When bulk Ge2SSe (alloy, Pnma) is measured, the band gap is 1.28 eV (optical absorption). Calculations on the (010) facet of Ge2SSe in Cm (5.8 Å film) with LDA yield a calculated band gap of 0.57 eV.

Calculations on the (010) facet of mohite (Cu2SnS3) (5.8 Å film) with PBE yield a conduction band minimum below the vacuum level of 4.83 eV.

Calculations on V(N)^× (site 2 of 3) in Ga2Al2N3P in Pmm2 (32-atom cell, from the pure elements) with LDA yield an E_f of 4.14 eV.

Calculations on La4MnFeCo2Si4 in I-42m with PBEsol yield an electronic density of states near the Fermi level (within about 0.4 eV) of 0.744 states/eV per atom and an excess enthalpy over a mechanical mixture of P-4m2 La2MnCoSi2 and P-4m2 La2FeCoSi2 of -1.323 meV/atom.

With LDA, we obtain for the (100) facet of WMnAs (tungsten manganese arsenide) in P4/nmm (9.4 Å film) (remark: doubtful) an electronic density of states near the Fermi level (within about 0.2 eV) of 0.990 states/eV per atom.

Calculations on the (10-10) facet of CrF3 (chromium fluoride) in R-3c (4.3 Å film) with PBEsol yield an E_surf of 0.55 J/m².

When Ga2AlN3 (alloy, P63mc) is measured, the band gap is 4.09 eV (film, photoluminescence peak). Calculations on Ga2AlN3 in Cm with PBE0@PBE yield a calculated largest Eg near the Fermi energy of 4.567 eV and a calculated electronic gap between occupied and empty levels of 4.567 eV.

Calculations on the (010) facet of Zn2NCl in Pna2_1 (10.9 Å film) with MACE-MPA-0 (machine-learned potential) yield an E_surf of 0.66 J/m².

Experimentally, CsHgBr3 (P32) has a volume of 37.04 Å³/atom (296 K, diffraction). With PET-MAD-S 1.6 (machine-learned potential), we obtain for CsHgBr3 (cesium mercury bromide) in P6_3/mmc an average volume per atom of 36.1 Å3/atom.

Calculations on As substituting for Te (site 6 of 6) in MgCd3Zn2Te6 in P3m1 (1 in 18) with PBEsol yield an a of 4.439 Å, a c of 22.13 Å, a ⟨dNN⟩ (dopant site, 4-fold coordination) of 2.535 Å and a volume change per atom of -1.539 %.

Calculations on the (010) facet of Pt2GeSi in Pmc2_1 (6.0 Å film) with PBEsol yield a WF of 4.80 eV.

Calculations on the (11-20) facet of NbVN2 (niobium vanadium nitride) in P3m1 (6.2 Å film) with WC yield a WF of 4.05 eV.

Calculations on Cr(Co) in CoZnO2 (cobalt zinc oxide) in R-3m (1 in 7) with PBEsol (remark: not the ground state) yield an a of 2.945 Å, a c of 15.07 Å, a ⟨dNN⟩ (dopant site, 6-fold coordination) of 2.022 Å and a volume change per atom of 0.281 %.

Calculations on the (110) facet of CoNiSi4 (cobalt nickel silicide) in I4_1/amd (7.6 Å film) with PBEsol yield a nearest-neighbor distance averaged over all atoms of 2.304 Å, a vertical distance between the film's topmost and bottommost nuclei of 5.778 Å and a shortest interatomic distance d_min of 2.271 Å.

With SevenNet-l3i5 (machine-learned potential), we obtain for Mg2CdZn3O6 (magnesium cadmium zinc oxide) in Cm an average volume per atom of 13.0 Å3/atom.

Measurements on undoped ScPb2NbO6 (alloy, Pm-3m) find a band gap of 3.2 eV (optical absorption edge). With PBEsol, we obtain for Nb(i)^× in ScPb2NbO6 (scandium lead niobium oxide) in Amm2 (30-atom cell) (remark: doubtful: the moment doesn't fit the electron count, so bands are partly filled on this k-mesh) a calculated largest Eg near the Fermi energy of 0.275 eV and a calculated electronic gap between occupied and empty levels of 0.000 eV.

Calculations on a (010)-cut slab of InAl2P3 (indium aluminum phosphide) (about 12 Å thick ({110} on the underlying cubic axes)) with PBE yield an E_vac − E_VBM of 5.53 eV.

With SCAN, we obtain for the (001) facet of Zn2Te3O8 in C2/c (5.8 Å film) an E_vac − E_VBM of 6.12 eV.

Calculations on a neutral S vacancy (site 2 of 2) in Pb4S2SeTe in P2/m (32-atom cell, from the pure elements) with PET-OMAD-S (machine-learned potential) yield an E_f of 2.14 eV.

With LAK, we obtain for V(Si)^× (next to 1 Ge and 3 Si) in Si4Ge3Sn in P3m1 (32-atom cell, from the pure elements) (remark: doubtful: it includes the strain energy of another functional's geometry) an E_f of 0.67 eV.

With PBE, we obtain for a 2D sheet of Bi2Se2Te a conduction band minimum below the vacuum level of 4.87 eV.

With MACE-MPA-0 (machine-learned potential), we obtain for InGaScAlO6 in Cm an average volume per atom of 12.2 Å3/atom.

Calculations on ZrSnSe3Te in P3m1 with PBE+D3(BJ) yield an electronic density of states near the Fermi level (within about 0.4 eV) of 0.177 states/eV per atom.

Calculations on a neutral Co vacancy in RhCoAl2 in P4/mmm (32-atom cell, from the pure elements) with PBE yield an E_f of 1.07 eV.

With PBEsol, we obtain for Sn(P) in Al3PSb2 in Cm (1 in 5) (remark: doubtful) a substitution energy E_sub of 1.87 eV.

With PBEsol, we obtain for NaKH2 (sodium potassium hydride) in P4/mmm an a of 3.712 Å, a c of 5.239 Å, a density ρ of 1.475 g/cc, a nearest-neighbor distance averaged over all atoms of 2.620 Å and an average distance between H and its 6 nearest neighbours of 2.623 Å.

Calculations on Ge(Zn)^× (site 2 of 2) in Zn2GeSiN4 in Pc (32-atom cell, from the pure elements) with PET-OMat-S (machine-learned potential) yield an E_f of 2.65 eV.

Calculations on Zr(Hf) in C15 HfZn2 in Fd-3m (1 in 8) with revPBE (remark: doubtful: it includes the strain energy of another functional's geometry) yield a substitution energy E_sub of -0.19 eV.

Calculations on AlGaMgO4 (aluminum gallium magnesium oxide) in R3m with HSE06@PBE yield a calculated largest Eg near the Fermi energy of 4.365 eV and a calculated electronic gap between occupied and empty levels of 4.365 eV.

Calculations on Hf2S in P63/mmc with PBE yield an electronic density of states near the Fermi level (within about 0.2 eV) of 0.428 states/eV per atom.

In experiments on Rb2PtCl6 (Fm-3m), the volume is 26.81 Å³/atom (diffraction). Calculations on vacancy-ordered double perovskite Rb2PtCl6 with PBEsol yield an average volume per atom of 26.8 Å3/atom.

Calculations on the (110) surface of CdHgTe2 in Pmc21 (11.9 Å film) with PBEsol+D3(BJ) yield a calculated minimum direct band gap of 0.869 eV.